Simulation summary

Within DFT (r2SCAN), AlOF (space group R3m) is found to have a net magnetic moment μ of 0.00 μ_B/atom.

triclinic Ca3Y2Mn4O11 (space group P1) was studied in r²SCAN+U, where its theoretical density equals 4.20 g/cc and its energy above the lowest-energy combination of other phases equals 104 meV/atom.

cubic LiHfCo2H6 (space group Fm-3m) was studied in DFT (r2SCAN), where its V/N equals 6.9 Å3/atom.

Within r²SCAN+rVV10, triclinic TeI2Br2 (space group P-1) is found to have a V/N of 38.1 Å3/atom.

tetragonal KGaS2 (space group I-42d) was studied in DFT (r2SCAN), where its net magnetic moment μ equals 0.00 μ_B/atom.

triclinic LiMnO(AsO4) (space group P-1) was studied in a Pourbaix diagram (r²SCAN+U, with tabulated energies of ions and oxides), where its maximum fraction of atoms other than O and H dissolved or released as gas at pH 0 between 1.23 and 1.8 V equals 100 %, its Pilling–Bedworth ratio for the O-containing solids formed at the material's least stable point from 1.23 to 1.8 V at pH 0 equals 0.0 and its largest thermodynamic driving force for aqueous decomposition at pH 0 over the 1.23 to 1.8 V potential window equals 0.23 eV per atom.

rhombohedral KHoO2 (space group R-3m) was studied in hybrid DFT (HSE06) (remark: 4f levels left out), where its calculated energy band gap equals 5.60 eV.

rhombohedral BaMnTc2O6 (space group R3) was studied in r²SCAN+U, where its theoretical density equals 6.56 g/cc and its energy above the lowest-energy combination of other phases equals 101 meV/atom.

tetragonal Ti2OsPd (space group P4/mmm) was studied in DFT (PBE), where its net magnetic moment μ equals 0.00 μ_B/atom.

trigonal RbNi2AlO6 (space group P-31m) (spin polarisation off) was studied in r²SCAN+rVV10, where its theoretical density equals 4.03 g/cc and its cohesive energy of the solid equals 4.93 eV per atom.

cubic EuTl3 (space group Pm-3m) was studied in DFT (r2SCAN), where its net magnetic moment μ equals 0.00 μ_B/atom.

Within hybrid DFT (HSE06), orthorhombic KSiBS4 (space group I222) is found to have a calculated energy band gap of 4.12 eV.

Within r²SCAN+U, monoclinic PbFe2(AsO4)2(OH)2 (space group C2/m) is found to have a theoretical density of 5.30 g/cc and an energy above the lowest-energy combination of other phases of 5 meV/atom. Experiment gives PbFe2(AsO4)2(OH)2 (carminite, Cccm) a density of 5.22 g/cm³ (natural mineral, Western Australia).

monoclinic Lu2YN2I3 (space group C2/m) was studied in r²SCAN+rVV10, where its theoretical density equals 6.85 g/cc, its energy above the lowest-energy combination of other phases equals 194 meV/atom and its cohesive energy of the solid equals 5.13 eV per atom.

tetragonal Mg2ZnBeTe4 (space group I-4) was studied in r²SCAN+rVV10, where its E_form equals -0.74 eV per atom.

Within hybrid DFT (HSE06), tetragonal Cu3PS4 (space group I-42m) is found to have a calculated minimum direct band gap of 2.44 eV, a theoretical density of 4.13 g/cc and an energy above the lowest-energy combination of other phases of 8 meV/atom.

tetragonal TaW2Tc (space group I-4) was studied in DFT (r2SCAN), where its E_form equals -0.08 eV per atom.

Within DFT (r2SCAN), cubic CoBe3 (space group Fm-3m) is found to have a largest site-resolved magnetic moment of 0.29 Bohr magnetons, a magnetisation μ0M of 0.00 T, an absolute DOS spin polarization at EF of 0.0 % and a ferromagnetic stabilization energy relative to the lowest competing magnetic order of -1 meV per magnetic atom.

CsHgCl (space group P63/mmc) was studied in DFT (r2SCAN), where its theoretical density equals 5.54 g/cc, its energy above the lowest-energy combination of other phases equals 89 meV/atom and its cohesive energy of the solid equals 2.22 eV per atom.

tetragonal Cs3ScCl6 (space group I4/m) was studied in hybrid DFT (HSE06), where its calculated minimum direct band gap equals 5.70 eV.

Within DFT (r2SCAN), tetragonal Ba3Nb4O13 (space group I4/mmm) (spin polarisation off) is found to have an E_form of -3.05 eV per atom.

Within DFT (r2SCAN), tetragonal LaAc2MnO (space group P4/mmm) is found to have a calculated energy band gap of 0.00 eV.

Within r²SCAN+U, CoTa2O6 (space group P42/mnm) is found to have a calculated energy band gap of 3.14 eV. In the lab, CoTa2O6 (P42/mnm) shows a band gap of 3.22 eV (trirutile, powder, UV-Vis diffuse reflectance).

Within DFT (r2SCAN), LaCo2Ge2 (space group I4/mmm) is found to have a largest site-resolved magnetic moment of 1.14 Bohr magnetons, a magnetisation μ0M of 0.00 T, an absolute DOS spin polarization at EF of 0.0 % and a ferromagnetic stabilization energy relative to the lowest competing magnetic order of -26 meV per magnetic atom.

monoclinic LiZnBO3 (space group Cc) was studied in DFT (r2SCAN), where its theoretical density equals 3.80 g/cc and its cohesive energy of the solid equals 5.22 eV per atom.

Within DFT (r2SCAN), ThNF (space group R-3m) is found to have an E_form of -3.14 eV per atom.

Within DFT (PBE), Y4Hf3O12 (space group P-1) is found to have a V/N of 13.4 Å3/atom.

Within DFT (r2SCAN), MgTe (space group P42/mnm) is found to have a V/N of 35.2 Å3/atom. Experiment gives MgTe (P63mc) a volume of 32.42 Å³/atom (diffraction).

tetragonal RhBS2 (space group I-42d) was studied in r²SCAN+rVV10, where its calculated energy band gap equals 0.00 eV.

Within r²SCAN+U, SrCo(TeO3)2 (space group P21/c) is found to have a theoretical density of 5.62 g/cc.

Within r²SCAN+U, orthorhombic NbSbO4 (space group Pnc2) is found to have a net magnetic moment μ of 0.00 μ_B/atom.

monoclinic Ho2Lu4O9 (space group Cm) was studied in DFT (r2SCAN) (remark: 4f levels left out), where its calculated energy band gap equals 4.48 eV.